[AM05] Cu2InGaO4 (space group P-3m1): volume per atom = 12.3 Å^3/atom
[WC] LiAgSnSb2 (space group P-4m2) (remark: without LO-TO splitting): ω_max(Γ) = 276 cm⁻¹
[HSE06@PBE] orthorhombic CdZnSSe (space group Pmm2, No. 25), +2.25% biaxial strain in the (100) plane, other dimensions held: computed bandgap energy = 1.69 eV; vs observed: Cd0.5Zn0.5S0.5Se0.5 (wurtzite, P63mc): band gap = 2.45 eV (film, 300 K, optical transmission)
[DFT-r2SCAN] orthorhombic ScTaO4 (space group Pnc2, No. 30), -0.8% uniaxial strain along [001]: strain energy Es = 0.427 meV per atom, axial stress under uniaxial loading (tensile positive) = -1.465 GPa